Computed values

- hcp Mg [P63/mmc], +4.5% biaxial strain in the (10-10) plane: PBE+rVV10L (remark: doubtful) E(ε) − E(0) 12.14 meV/atom
- rock-salt TiC [Fm-3m], -1.5% uniaxial strain along [111]: PBEsol mean density of states in a window of roughly ±0.2 eV centred on EF 0.150 states/eV per atom, unscreened plasma energy averaged over polarisation directions 3.608 eV, in-plane Drude plasma frequency 3.525 eV, Drude ħω_p (c-axis component) 3.768 eV, product of resistivity and electron mean free path, averaged over directions 23.82 10⁻¹⁶ Ω m², in-plane ρλ product 25.28 10⁻¹⁶ Ω m²
- antifluorite rubidium sulphide [Fm-3m]: PET-OMAD-S (machine-learned potential) polycrystalline longitudinal sound velocity 3.122 km s⁻¹, shear sound speed (polycrystalline) 1.569 km s⁻¹, Debye temperature ΘD from the average sound velocity 156.3 K
- Ru-Cu compound RuCu [P-6m2]: r2SCAN in-plane ρλ product 4.220 10⁻¹⁶ Ω m², c-axis resistivity scaling figure of merit (ρ0λ) 6.280 10⁻¹⁶ Ω m²
- HfSiC2 [P-4m2], -1% uniaxial strain along [100]: PBE calculated band gap 0.00 eV
- scandium indium nitride (Sc2InN3) [P-3m1]: PBEsol lowest optical phonon frequency at Γ (imaginary shown as negative) 119.5 cm^-1, average high-frequency dielectric constant 9.550, average κL at 300 K 11.97 W/(m K), phonon thermal conductivity perpendicular to the c-axis at 300 K 13.54 W/(m K), κph ∥ c at 300 K 8.825 W/(m K), isotopically pure lattice thermal conductivity κ_pure at 300 K, averaged over x, y and z 11.98 W/(m K)
- HfPd2Si2 [I4/mmm], on the lattice of HfNi2Si2: WC mean density of states in a window of roughly ±0.2 eV centred on EF 0.464 states/eV per atom
- BAlN2 [P3m1]: PBEsol elastic stiffness constant C13 112.5 GPa, elastic stiffness constant C33 640.2 GPa, elastic stiffness constant C44 120.3 GPa, ν (Hill average) 0.261, empirically predicted hardness HV 21.71 GPa, polycrystalline longitudinal sound velocity 11.55 km s⁻¹
- NbTaW2 [P4/mmm]: PBE mean density of states in a window of roughly ±0.2 eV centred on EF 0.687 states/eV per atom, ⟨vF⟩ 6.885 10⁵ m/s, polycrystalline shear modulus in the Voigt-Reuss-Hill approximation 79.65 GPa, Young's modulus (Voigt–Reuss–Hill average) 215.1 GPa, elastic stiffness constant C11 340.7 GPa, elastic stiffness constant C12 199.4 GPa
- lanthanum aluminum germanide [I41md], +3.6% biaxial strain in the (001) plane, other dimensions held: PBEsol mean density of states in a window of roughly ±0.2 eV centred on EF 0.288 states/eV per atom, unscreened plasma energy averaged over polarisation directions 1.730 eV, in-plane Drude plasma frequency 1.817 eV, Drude ħω_p (c-axis component) 1.542 eV, product of resistivity and electron mean free path, averaged over directions 72.97 10⁻¹⁶ Ω m², in-plane ρλ product 65.87 10⁻¹⁶ Ω m²
- WMo2Ru [Fm-3m]: r2SCAN mean density of states in a window of roughly ±0.2 eV centred on EF 1.133 states/eV per atom, ⟨vF⟩ 4.021 10⁵ m/s
- famatinite-type Ga0.75Al0.25As: PBEsol lattice parameter a 5.669 Å, lattice parameter c 11.34 Å, crystallographic density Dx 4.884 g/cc, mean NN distance 2.454 Å
- O3-NaScO2 [R-3m]: PBEsol mean atomic volume 11.6 Å³/atom; vs lab value: volume = 11.77 Å³/atom (diffraction)
- L12 PdCu3: PBEsol mean atomic volume 12.2 Å³/atom; vs lab value: volume = 12.56 Å³/atom (diffraction)
- ordered Al0.75In0.25 [I4/mmm]: PET-MAD-S 1.6 (machine-learned potential) alloy formation energy referenced to the I4/mmm phases of indium and aluminum 142.1 meV/atom
- Ti-Mo-Ru compound Ti2MoRu [P4/mmm]: PBEsol mean atomic volume 14.7 Å³/atom
- L12 LuPt3: PBE mean atomic volume 17.0 Å³/atom; vs lab value: volume = 16.33 Å³/atom (diffraction)
- zinc(II) selenide: PBEsol lattice parameter a 5.638 Å, crystallographic density Dx 5.350 g/cc, mean NN distance 2.441 Å, mean nearest-neighbour (NN) distance of selenium for a coordination number of 4 2.441 Å; vs lab value: a = 5.668 Å (cubic, 300 K), density = 5.26 g/cm³ (cubic)
- aluminium [I41/amd]: PBEsol crystallographic density Dx 2.389 g/cc, mean NN distance 2.710 Å, lattice parameter a 5.246 Å, lattice parameter c 2.726 Å, mean distance between the aluminum site and the 6 closest atoms 2.715 Å; vs lab value: Al (face-centered cubic, Fm-3m): density = 2.6989 g/cm³
- BeSnS2 [P-4m2]: PBEsol crystallographic density Dx 3.809 g/cc, mean NN distance 2.283 Å, lattice parameter a 3.619 Å, lattice parameter c 6.384 Å, mean distance between the tin site and the 4 closest atoms 2.755 Å
- NbWCN [P3m1]: r2SCAN (remark: doubtful) room-temperature resistivity 25.4 micro-ohm cm
- β-HGaO2 [Pmn21]: PBEsol on HSE06 bands + spin-orbit coupling directionally averaged electron mobility at 300 K 180.6 cm²/Vs
- cristobalite-type boron orthophosphate [I-4], +1.5% biaxial strain in the (001) plane, other dimensions held: optB86b-vdW (remark: doubtful) hole effective mass (harmonic mean over directions) 3.725 m₀
- antifluorite K2Se [Fm-3m], at 2 GPa: HSE06 calculated minimum direct band gap 3.458 eV
- cubic zirconium monocarbide, at 1.5 GPa: r2SCAN mean atomic volume 13.0 Å³/atom; vs lab value: ZrC (Fm-3m) at ambient pressure: volume = 12.98 Å³/atom (298 K, diffraction)
- TiSi3C4 [P-4m2], -2% biaxial strain in the (001) plane: PBEsol (remark: doubtful) electron effective mass m* 0.72 m₀
- Nb-Mo compound NbMo3 [Fm-3m]: PET-OMAD-S (machine-learned potential) shear sound speed (polycrystalline) 2.857 km s⁻¹, Debye temperature ΘD from the average sound velocity 380.9 K
- Hf2NbC2N [P3m1]: r2SCAN (remark: without LO-TO splitting) top zone-centre optical mode 635 cm^-1
- magnesium sulphide [F-43m]: PBEsol ν (Hill average) 0.358, polycrystalline longitudinal sound velocity 6.289 km s⁻¹, shear sound speed (polycrystalline) 2.960 km s⁻¹, Debye temperature ΘD from the average sound velocity 351.2 K
- ordered SrSe0.5S0.5 [P4/mmm]: PBE mean atomic volume 29.5 Å³/atom
- InBN2 [P-4m2]: MS2 electron effective mass m* 0.17 m₀
- β-cristobalite-type germanium oxide [I-42d]: r²SCAN+D3(BJ) (remark: doubtful: it includes the strain energy of another functional's geometry) E_form -1.72 eV per atom; vs lab value: GeO2 (hexagonal, P3121): formation enthalpy = -558.35 kJ/mol (298 K)